[SevenNet-0 (machine-learned potential)] Mg2ZrO4 [C2/m] (remark: without LO-TO splitting): top zone-centre optical mode = 682 cm^-1
[DFT (PBEsol)] Pb4SnTe5 [C2/m]: lowest zone-centre optic mode frequency (negative when imaginary) = 37.89 cm^-1, average lattice thermal conductivity at 300 K = 1.875 W/mK, Tr(κL)/3 at 300 K with zero isotopic mass variance = 1.880 W/mK [experiment: Pb0.8Sn0.2Te (alloy, Fm-3m): thermal conductivity 0.92 W/(m K) (295 K, less the electrons' part)]
[DFT (PBEsol)] ordered Sr0.5Ca0.5S [R-3m]: CBM effective mass = 0.40 m0
[r2SCAN meta-GGA] Rb2TlSbO4 [Imm2] (remark: without LO-TO splitting): top zone-centre optical mode = 744 cm^-1
[rVV10] CoAsO4 [C2/m]: V/N = 10.7 Å3/atom
[DFT (PBEsol)] chalcopyrite CuAlS2 [I-42d], at p = 2 GPa: relative volume change = -2.081 %
[AM05] In2Ga3N5 [I-4m2] (remark: doubtful): directionally averaged hole effective mass (harmonic mean) = 0.206 m0
[DFT-LDA] BaSiSe3 [C2/m] (remark: doubtful): CBM effective mass = 0.68 m0
[SevenNet-0 (machine-learned potential)] K2TaRuO6 [Fm-3m] (remark: not the ground state): lowest zone-centre optic mode frequency (negative when imaginary) = 124.0 cm^-1
[HSE06 hybrid DFT] NiWO4 [P2/c], +3% biaxial strain in the (100) plane (remark: not the ground state): magnetic moment = 0.33 μB/atom
[DFT (PBEsol)] ilmenite-type NaNbO3 [R-3], +2% biaxial strain in the (0001) plane, other dimensions held: lowest zone-centre optic mode frequency (negative when imaginary) = 146.8 cm^-1, average high-frequency dielectric constant = 3.986, directionally averaged long-wavelength refractive index = 1.996, ne − no = -0.428
[r2SCAN meta-GGA] Cd4Hg2SSe5 [P3m1]: directionally averaged hole effective mass (harmonic mean) = 0.140 m0
[HSE06 hybrid DFT] Cu4AgIn [Cmmm]: density of states N(E) averaged over approximately EF ± 0.2 eV = 0.239 states/eV per atom
[mTASK] stannite Cu2HgSiTe4 [I-42m]: calculated Eg = 0.49 eV
[rev-vdW-DF2] Rb2AsPS4 [P1] (remark: doubtful): directionally averaged hole effective mass (harmonic mean) = 1.968 m0
[TM] SrLaAl2Si2 [P-3m1]: E_f = -0.55 eV atom⁻¹
[r2SCAN meta-GGA] NaK2I3 [P-3m1]: E_f = -1.74 eV atom⁻¹
[DFT-LDA] antiferrodistortive SrTiO3, uniaxial strain ε = -1% along [100]: calculated smallest direct gap = 1.876 eV [experiment: unstrained SrTiO3 (perovskite, I4/mcm): band gap 3.26 eV (single crystal, 3 K, optical absorption)]
[MACE-MPA-0 (machine-learned potential)] Cd2SnO4 [Pbam], +1.2% biaxial strain parallel to (100): E(ε) − E(0) = 2.484 meV/atom, mean in-plane stress σ∥ (positive = tensile) = 2.479 GPa
[r2SCAN meta-GGA] AcAg2BSeS3 [P1]: CBM effective mass = 0.55 m0
[PET-OMAD-S (machine-learned potential)] Ga2NP [Pmn21]: E_f = -0.30 eV atom⁻¹
[PBEsol+D3(BJ)] ordered In0.6Ga0.4P0.6As0.4 [R3m] (remark: doubtful: it includes the strain energy of another functional's geometry): E_f = -0.17 eV atom⁻¹
[rVV10] TiTeHI [R3m]: lowest zone-centre optic mode frequency (negative when imaginary) = 84.62 cm^-1
[HSE06 hybrid DFT] Be2Hg2STe3 [Pmm2]: E_f = -0.35 eV atom⁻¹